Within HSE06, rhombohedral TaCu₃Se₃S [R3m] is found to have a theoretical least direct gap of 3.09 eV and a theoretical band gap with spin-orbit coupling of 2.47 eV.
monoclinic SnTi₅Mg₄O₁₆ [Cm] was studied in r²SCANh, where its theoretical least direct gap equals 4.18 eV, its theoretical band gap with spin-orbit coupling equals 4.10 eV, its density equals 4.12 g/cm³ and its energy above competing phases equals 77 meV/atom.
orthorhombic Cu₂BaSe₃ [Cmcm] was studied in HSE06, where its theoretical least direct gap equals 0.45 eV.
tetragonal Bi₂SmO₄Br [P4/mmm] was studied in HSE06 (remark: 4f levels left out), where its theoretical least direct gap equals 2.82 eV.
tetragonal MgKSb [P4/nmm] was studied in HSE06, where its theoretical least direct gap equals 1.88 eV and its theoretical band gap with spin-orbit coupling equals 1.67 eV.
BiCuTe2 [P3m1] was studied in r²SCANh, where its theoretical least direct gap equals 1.16 eV, its density equals 7.41 g/cm³ and its energy above competing phases equals 27 meV/atom.
Within HSE06, orthorhombic InHgCuTe₃ [C222] is found to have a theoretical least direct gap of 0.63 eV.
Within HSE06, Ge3Se4 [P212121] is found to have a theoretical least direct gap of 1.99 eV and a theoretical band gap with spin-orbit coupling of 1.76 eV.
Within HSE06, CsVWO6 [Imma] is found to have a theoretical least direct gap of 3.05 eV and a theoretical band gap with spin-orbit coupling of 2.85 eV.
When AgSbO3 (Fd-3m) is measured, the band gap is 2.3 eV (powder, spectroscopic ellipsometry). ilmenite AgSbO₃ was studied in HSE06, where its theoretical least direct gap equals 1.83 eV.
Within HSE06, monoclinic Sr₂O₂F₂ [C2/m] is found to have a theoretical least direct gap of 5.62 eV and a theoretical band gap with spin-orbit coupling of 5.37 eV.
Within r²SCAN+U+rVV10, pyrochlore Mn₂Y₂O₇ is found to have a theoretical least direct gap of 1.84 eV.
monoclinic HgAg₂GeSe₂S₂ [Pc] was studied in HSE06, where its theoretical least direct gap equals 1.25 eV.
monoclinic MoV₃O₆ [C2] was studied in HSE06, where its theoretical least direct gap equals 2.02 eV, its density equals 5.51 g/cm³ and its energy above competing phases equals 21 meV/atom.
Within HSE06, rhombohedral SnZn₂O₄ [R3̄] is found to have a theoretical least direct gap of 2.86 eV and a theoretical band gap with spin-orbit coupling of 2.86 eV.
Within HSE06+D3, monoclinic In₃AgAs₂Te₂ [C2] is found to have a theoretical least direct gap of 0.66 eV, a theoretical band gap with spin-orbit coupling of 0.53 eV, a density of 5.98 g/cm³ and an energy above competing phases of 45 meV/atom.
RbCr3O8 [C2/m] was studied in HSE06, where its theoretical least direct gap equals 3.15 eV and its theoretical band gap with spin-orbit coupling equals 3.08 eV.
Within HSE06, tetragonal Lu₂Ba₃O₆ [I4/mmm] is found to have a theoretical least direct gap of 3.87 eV and a theoretical band gap with spin-orbit coupling of 3.87 eV.
Within HSE06, monoclinic ZnMg₅O₆ [C2/m] is found to have a theoretical least direct gap of 5.89 eV.
monoclinic Fe₂Pb₃Te₂O₁₂ [Cc] was studied in HSE06, where its theoretical least direct gap equals 3.33 eV, its density equals 7.58 g/cm³ and its energy above competing phases equals -12 meV/atom.
Within HSE06, tetragonal ordered Cd₀.₅Zn₀.₅Te [I4̄2d] is found to have a theoretical least direct gap of 1.88 eV and a theoretical band gap with spin-orbit coupling of 1.59 eV.
monoclinic AuAgS₂ [C2/m] was studied in r2SCAN, where its theoretical least direct gap equals 1.01 eV.
Within HSE06, monoclinic Mo₂AuBiO₈ [C2/m] is found to have a theoretical least direct gap of 2.93 eV.
Within r2SCAN, orthorhombic Nb₂ZnBa₃O₉ [Cmmm] is found to have a theoretical least direct gap of 2.61 eV.
Within HSE06, orthorhombic Sn₂CaO₃ [Pnma] is found to have a theoretical least direct gap of 2.18 eV and a theoretical band gap with spin-orbit coupling of 2.11 eV.
orthorhombic Zn₂HgS₃ [Fdd2] was studied in HSE06, where its theoretical least direct gap equals 2.15 eV and its theoretical band gap with spin-orbit coupling equals 2.13 eV.
Within HSE06, orthorhombic SnAg₂Te₂Se [Cmc2₁] is found to have a theoretical least direct gap of 0.53 eV.
Within HSE06, rhombohedral NdRbS₂ [R3̄m] (remark: 4f levels left out) is found to have a theoretical least direct gap of 3.62 eV.
trigonal Sn₂As₂Te₅ [P3̄m1] was studied in HSE06, where its theoretical least direct gap equals 0.30 eV.
Within HSE06, orthorhombic SnRb₂As₂ [Ibam] is found to have a theoretical least direct gap of 1.87 eV and a theoretical band gap with spin-orbit coupling of 1.58 eV.
In the lab, Al2O3 (corundum, R-3c) shows a band gap of 9.1 eV (300 K, normal-incidence specular reflectance). Within HSE06, monoclinic Al₂O₃ [Cc] is found to have a theoretical least direct gap of 5.82 eV.
Within HSE06, Cs3In2I7 [C2/m] is found to have a theoretical least direct gap of 2.45 eV and a theoretical band gap with spin-orbit coupling of 2.25 eV.